First-principles data

| Crystal | Space group | Case | Theory | Calculated E_gap [eV] | observed |
|---|---|---|---|---|---|
| CaCO3 | P-1 | (001) surface, 12.5 Å film | HISS | 7.12 | - |
| Si2GeSn(100) surface | No. 40 | d_slab = 10.0 Å, hydrogen termination | HLE17 | 1.21 | - |
| Hf2Ta3Si4 | P21/c | (010) surface, 10.2 Å film | DFT (PBEsol) | 0.00 | - |
| AlGeTe3 | No. 162 | 2D form, 2-layer slab | HSE06+D3 | 1.87 | - |
| Mn2CoZn(110) surface | No. 99 | thickness t = 6.0 Å | hybrid DFT (HSE06) | 0.00 | - |
| Ni2Cu5 | No. 71 | - | PBEsol+DMFT | 0.00 | - |
| Y2Ir3Ga | P63/mmc | (10-10) surface, 14.2 Å film | HISS | 0.00 | - |
| CoPt2Al4 | No. 12 | - | DFT-LDA | 0.00 | - |
| Sc6Se5S(010) surface | No. 12 | thickness t = 11.4 Å | hybrid DFT (HSE06) | 0.00 | - |
| AlTe | C2/m | - | HSE06@PBE | 2.08 | - |
| alpha-SrUO4(11-20) surface | - | thickness t = 3.9 Å | DFT (r2SCAN) | 2.43 | - |
| In | No. 139 | - | HISS | 0.00 | band gap 0 eV (a metal, no gap) |
| Al3B2As5(100) surface | No. 44 | thickness t = 3.7 Å | hybrid DFT (HSE06) | 2.16 | - |
| RhSbSe4 | No. 12 | 2D form, 1-layer | rVV10 | 0.56 | - |
| Zr2NiZn3 | - | (10-10) film, about 9 Å thick (on the ordered crystal's own axes), with Hg for the outermost Zn | hybrid DFT (HSE06) | 0.00 | - |
| Ga2SSeTe(010) surface | No. 8 | thickness t = 9.7 Å | hybrid DFT (HSE06) | 2.54 | - |